Calculated properties

GeSi3 in P2/m, monoclinic (-1% uniaxial strain along [100]) was studied in DFT-LDA (remark: doubtful: the gap is so narrow that the bands may be crossed or inverted), where its calculated VBM–CBM gap equals 0.11 eV.

In2GaAl5N8 in P3m1 was studied in HSE06@PBE, where its calculated VBM–CBM gap equals 2.01 eV.

Within PBE+D3(BJ), CsSnBr2I in Amm2, orthorhombic (+2% uniaxial strain along [001]) is found to have a calculated VBM–CBM gap of 0.36 eV. Experimentally, unstrained CsSnBr2I (alloy, Pm-3m) has a band gap of 1.65 eV (optical absorption onset).

TiCoMoAl in F-43m, cubic was studied in GGA-PBEsol, where its calculated VBM–CBM gap equals 0.00 eV.

Within GGA-PBEsol, Ti3Al5 in Pmmm, orthorhombic (+1% uniaxial strain along [100]) is found to have a calculated VBM–CBM gap of 0.00 eV.

BiSeCl in Pnma, orthorhombic (at 6 GPa) was studied in BLYP, where its calculated VBM–CBM gap equals 1.09 eV.

In3NPAs in Imm2, orthorhombic was studied in WC, where its calculated VBM–CBM gap equals 0.00 eV.

BP in P-6m2, hexagonal was studied in HSE, where its calculated VBM–CBM gap equals 1.06 eV. As measured, BP (adamantine, F-43m) has a band gap of 2.0 eV (300 K).

CoFe in P-6m2, hexagonal (+2% uniaxial strain along [0001]) was studied in GGA-PBE (remark: doubtful), where its calculated VBM–CBM gap equals 0.00 eV. When unstrained CoFe (phase not stated) is measured, the band gap is 0 eV (metallic, no gap).

Within HSE, Ga2AlPAs2 in P3m1, trigonal is found to have a calculated VBM–CBM gap of 1.72 eV.

Ge5SiN8 in Pm, monoclinic (-2% biaxial strain in the (100) plane) was studied in HSEsol, where its calculated VBM–CBM gap equals 4.11 eV.

Within r²SCAN, CdNiS2 in Fd-3m is found to have a calculated VBM–CBM gap of 0.00 eV.

Within HSE06@PBE, LiBaP in P-62m is found to have a calculated VBM–CBM gap of 1.46 eV.

Within GGA-PBEsol, Pb11Bi in Pmm2, orthorhombic (-0.8% uniaxial strain along [001]) is found to have a calculated VBM–CBM gap of 0.00 eV.

Within HSE06@PBE, monoclinic HfO2 in P21/c, monoclinic (at 7.5 GPa) is found to have a calculated VBM–CBM gap of 6.17 eV. As measured, HfO2 (monoclinic, P21/c) at ambient pressure has a band gap of 5.8 eV.

Within DFT-LDA, Sr3FeN3 in P63/m, hexagonal (on the lattice of Ba3FeN3) is found to have a calculated VBM–CBM gap of 0.00 eV.

Within GGA-PBEsol, InGaO3 in R3c, rhombohedral (-3% biaxial strain in the (11-20) plane) is found to have a calculated VBM–CBM gap of 1.56 eV. Experimentally, unstrained InGaO3 (β-Ga2O3 type, C2/m) has a band gap of 3.3 eV (approximate).

TiTa2Nb3N6 in P3m1, trigonal (+1.6% biaxial strain in the (0001) plane, other dimensions held) was studied in r²SCAN, where its calculated VBM–CBM gap equals 0.00 eV.

Within r2SCAN+rVV10, CdGeSe2 in P-6m2, hexagonal is found to have a calculated VBM–CBM gap of 0.00 eV.

Y2InN3 in I4/mmm, tetragonal was studied in LDA (VWN), where its calculated VBM–CBM gap equals 0.66 eV.

Within HSE06@PBE, pyrochlore La2Sn2O7 (on the lattice of La2Pt2O7) is found to have a calculated VBM–CBM gap of 4.99 eV. Experiment gives unstrained La2Sn2O7 (pyrochlore, Fd-3m) a band gap of 4.5 eV.

Hf3ZrS3Se5 in P3m1, trigonal (+2.4% biaxial strain in the (0001) plane) was studied in GGA-PBE, where its calculated VBM–CBM gap equals 0.50 eV.

Within WC, LaCuPCl in R3m, rhombohedral is found to have a calculated VBM–CBM gap of 1.84 eV.

Within GGA-PBE, rock-salt YbSe in Fm-3m, cubic (+3% biaxial strain in the (001) plane, other dimensions held) is found to have a calculated VBM–CBM gap of 0.00 eV. Experiment gives unstrained YbSe (Fm-3m) a band gap of 1.35 eV (lower end of a quoted experimental range).

Within r2SCAN0, HfGeTi2O8 in Pmm2 is found to have a calculated VBM–CBM gap of 5.00 eV.

MgSnSSe in R3m, rhombohedral was studied in HSE06@PBE, where its calculated VBM–CBM gap equals 0.92 eV.

Within vdW-DF2, tetragonal Mn2Sb in P4/nmm, tetragonal (remark: not the ground state) is found to have a calculated VBM–CBM gap of 0.00 eV.

Within GGA-PBE, GeSi4C5 in R3m, rhombohedral (on the lattice of SnSi4C5) is found to have a calculated VBM–CBM gap of 1.97 eV.

WS2 in P63/mmc, hexagonal (+4.5% uniaxial strain along [1-100]) was studied in GW (G₀W₀@PBE), where its calculated VBM–CBM gap equals 1.23 eV. In experiments on unstrained WS2 (P63/mmc), the band gap is 1.38 eV.

L12 TaCo3 in Pm-3m, cubic (+0.75% biaxial strain in the (110) plane) was studied in BLYP, where its calculated VBM–CBM gap equals 0.00 eV.

fluorite-type SrCl2 in Fm-3m, cubic (+0.75% shear strain between [110] and [001]) was studied in HSE06@PBE, where its calculated VBM–CBM gap equals 6.47 eV. In experiments on unstrained SrCl2 (Fm-3m), the band gap is 7.5 eV.

alpha-ThSi2-type SrSi2 (+2.4% uniaxial strain along [001]) was studied in GGA-PBE, where its calculated VBM–CBM gap equals 0.00 eV. When unstrained SrSi2 (P4132) is measured, the band gap is 0.04 eV (infrared optical conductivity).